Simulation summary

formula; space group; functional; worst-case Pourbaix instability ΔG_pbx normalised per manganese atom (pH = 0, E = 1.23 to 1.8 V) [eV]
tetragonal Mn1 O4 Sn1; I41md; derived from a Pourbaix diagram (r²SCAN+U, with tabulated energies of ions and oxides); 1.04